Simulation summary

crystal	symmetry	expt.	method	remark	net magnetization [μB per atom]
MnCuCs2Cl6	I4/mmm	-	DFT-r2SCAN	-	0.40
AlZr4N3	Pm-3m	-	DFT-r2SCAN	-	0.00
Fe4CoZnO8	R3m	Co0.5Zn0.5Fe2O4 (alloy, Fd-3m): saturation moment per atom 0.8286 μB (nanostructure, 4 K, VSM to 10 T)	r2SCAN+U	-	0.93
MgCu2O2	I41/amd	-	DFT-r2SCAN	-	0.00
D03 Co3Fe	-	-	DFT-r2SCAN	-	2.14
AlFeNb	Amm2	-	DFT-r2SCAN	-	0.32
ordered CdSe0.8S0.2	P3m1	-	r2SCAN+rVV10	-	0.00
ordered Hf0.25Zr0.75	P6/mmm	-	DFT-r2SCAN	-	0.00
CsK2AlO3	C2/m	-	DFT-r2SCAN	-	0.00
Nb7LaO12	P21/c	-	DFT-r2SCAN	-	0.00
CdZnTe2	P-4m2	-	r2SCAN+rVV10	-	0.00
spinel cobalt(II) chromite	Fd-3m	saturation moment per atom 0.0257 μB (spinel, 4 K)	DFT-r2SCAN	-	0.43
IrNiLaO6	P312	-	DFT-r2SCAN	-	0.00
Mn3CoP4	Pm	-	DFT-r2SCAN	-	0.00
cubic Laves phase Cr2Hf	-	-	OFR2	-	0.00
Ir3Li	Imm2	-	DFT-r2SCAN	-	0.00
GaNi7As2	I4/mmm	-	DFT-PBEsol	-	0.00
Zn3Ni4Fe	P4/mmm	-	DFT-r2SCAN	the magnetic order is undecided	0.00
ilmenite sodium metaantimonate	R-3	-	r2SCAN+rVV10	-	0.00
AlMg2AgSe4	I-42m	-	r2SCAN+rVV10	-	0.00
HgNaPO4	Cmcm	-	DFT-r2SCAN	-	0.00
Er3ZrN4	Cmmm	-	DFT-r2SCAN	4f moments left out	0.00
SnRb2O2	P-1	-	r2SCAN+rVV10	-	0.00
NiLiSbO4	Imma	-	r2SCAN+rVV10	-	0.00